Computed values

At the GGA-PBEsol level, Co2NiSi6 (P-3m1) shows an average DOS within approximately ±0.4 eV of the Fermi level of 0.256 states/eV per atom.
At the MACE-MPA-0 (machine-learned potential) level, neutral oxygen at an interstitial site in CdI2-type palladium ditelluride (tellurium-rich, 27 atoms/cell) shows an energy of formation of -0.3 eV.
According to GGA-PBE, a neutral silicon vacancy (4-fold site) in Si2CGe (Pmn21) (periodic cell with 32 atoms) has an average DOS within approximately ±0.4 eV of the Fermi level of 0.109 states/eV per atom.
According to RPBE, a freestanding sheet of α-lead(II) oxide (N = 2 layers) has a computed energy band gap of 2.0 eV. When PbO (P4/nmm) is measured, the band gap is 1.94 eV (an indirect gap, at 300 K, by optical absorption, on a single crystal).
According to GGA-PBE, a neutral silicon vacancy (site 1 of 2) in GeSi5N8 (I-4) (periodic cell with 28 atoms) has a computed largest energy gap near the Fermi level of 2.387 eV and a computed HOMO-LUMO energy gap ΔE_HL of 0.000 eV.
At the GGA-PBE level, CuPt-ordered Ga2PAs shows a computed largest energy gap near the Fermi level of 1.071 eV and a computed HOMO-LUMO energy gap ΔE_HL of 1.071 eV. Experimentally, GaP0.5As0.5 (alloy, F-43m) has a band gap of 2.05 eV.
According to GGA-PBEsol, a (11-20)-oriented surface of CoSe (cobalt(II) selenide) (P63/mmc) (7.1 Å slab) has an average nearest-neighbor distance ⟨d_NN⟩ of 2.302 Å, a z_max − z_min of the slab's atomic positions of 7.108 Å and a separation of the closest pair of atoms of 2.302 Å.
According to SevenNet-0+D3(BJ) (machine-learned potential), a neutral oxygen vacancy (3-fold site) in Hf3SnO8 (P-43m) (24-atom supercell, referenced to the pure elements) has an energy of formation of 4.6 eV.
According to GGA-PBEsol, Bi substituting for Te in MgCd2ZnTe4 (I-4) (6.25% Bi) (remark: doubtful) has a computed largest energy gap near the Fermi level of 0.683 eV.
According to rev-vdW-DF2, a freestanding sheet of B2CTe (P3m1) (N = 2 layers) has a cleaving energy of 0.6 J m⁻².
According to r²SCAN, Hf3ZrC2Si2 (Pm) has a formation energy from the elements of -0.4 eV/atom.
At the GGA-PBE level, neutral oxygen at an interstitial site in Nb3W2C2N3 (P3m1) (periodic cell with 40 atoms) shows a largest displacement magnitude among host-lattice atoms of 0.692 Å.
At the r²SCAN level, niobium substituting for chromium in Ti2CrN3 (P-3m1) (1 of 4 replaced) shows an average DOS within approximately ±0.4 eV of the Fermi level of 0.384 states/eV per atom, a spin polarization near the Fermi level of 1.26 %, a net μ_spin per cell of 6.909 μ_B and a largest local magnetic moment (spin contribution) of 2.513 μ_B.
According to HSE06, a neutral antimony vacancy (next to 6 Te) in a sheet of Sb2SeTe2 (periodic cell with 35 atoms) (remark: doubtful) has an electron affinity of 5.7 eV.
At the PBEsol+D3(BJ) level, a sheet of In3Ga3Se2STe3 (remark: doubtful) shows an ionisation energy of 4.7 eV.
According to r²SCAN, niobium substituting for tantalum (6-fold site) in TaMoN2 (P-6) (dopant: Nb, 11.1%) has a lattice parameter a of 5.170 Å, a unit-cell parameter c of 5.761 Å, an average of the 6 shortest interatomic distances from the doping site of 2.168 Å and a volumetric strain based on volume per atom of 0.026 %.
At the GGA-PBEsol level, Fe4TeS7 (R3) (remark: doubtful: it includes the strain energy of another functional's geometry) shows a formation energy from the elements of -0.5 eV/atom.
At the GGA-PBEsol level, a freestanding sheet of ScGeSbTe4 shows a lattice parameter a of 4.140 Å and a thickness d from the bottommost to the topmost atom of 10.52 Å.
At the r²SCAN level, Mg substituting for Si (site 3 of 5) in Sn3Si5 (P3m1) (1 in 20) shows a substitution energy E_sub of 1.1 eV.
According to HSE06@PBE, N substituting for O (next to 2 Sn and 1 Zn) in ZnSnO3 (C2/m) (16.7% N) has a computed HOMO-LUMO energy gap ΔE_HL of 1.419 eV, a net μ_spin per cell of 1 μ_B and a largest local magnetic moment (spin contribution) of 0.280 μ_B.
At the GGA-PBE level, Pt5Ni3Ge2Si6 (Pm) shows an average DOS within approximately ±0.4 eV of the Fermi level of 0.301 states/eV per atom.
According to LDA, a neutral S vacancy (site 4 of 4) in Sn4S5TeSe2 (Cm) (24-atom cell) has an average DOS within approximately ±0.4 eV of the Fermi level of 0.160 states/eV per atom.
According to SevenNet-0 (machine-learned potential), CsK3P2O6F2 (Pmn21) has a formation energy from the elements of -2.4 eV/atom.
At the HSE06@PBE level, a neutral germanium-on-tin antisite in SnSiGe2 (I-42d) (biaxial ε_∥ = -3% on (001), 32 atoms/cell) shows a computed largest energy gap near the Fermi level of 0.640 eV and a computed HOMO-LUMO energy gap ΔE_HL of 0.640 eV.